Calculated properties

At the the learned potential PET-OMATPES, at its own relaxed structure and not DFT's level, orthorhombic MgNiH₄ (Cmcm) shows a volume after relaxation with a machine learning potential of 7.26 Å³ per atom, an E_f (MLIP energies, MLIP-relaxed geometries) of -0.149 eV per atom and an energy relative to competing phases from a machine-learning potential at its own optimized geometries of 27 meV/atom.

At the DFT (PBE) level, ilmenite-type LiAsO₃ shows a net magnetic moment μ of 0.00 Bohr magnetons per atom.

At the r²SCAN+rVV10 level, triclinic AgSbS₂ (P1̄) shows a mass density of 5.42 g/cm3 and a crystal binding energy relative to isolated atoms of 3.28 eV per atom. Measurements on AgSbS2 (miargyrite, C2/c) find a density of 5.25 g/cm³.

According to DFT (PBE), Tl2ZnI4 (P21) has a V/N of 45.8 Å³ per atom. In the lab, it shows a volume of 38.66 Å³/atom (diffraction).

At the r²SCAN+rVV10 level, monoclinic Tl₃YBr₆ (P2₁/c) shows a mass density of 5.69 g/cm3, a ΔE vs. competing phases of 26 meV/atom and a crystal binding energy relative to isolated atoms of 3.46 eV per atom.

At the r²SCAN+U+rVV10 level, triclinic Fe₃Mo₂Cl₁₂ (P1) shows a formation energy per atom of -1.21 eV per atom.

At the r²SCAN+D3 level, perovskite SrBiO₃ shows a calculated band-gap energy of 0.72 eV.

According to r2SCAN meta-GGA, hexagonal RbMg₃Co₂In₆ (P6/mmm) has a formation energy per atom of -0.10 eV per atom.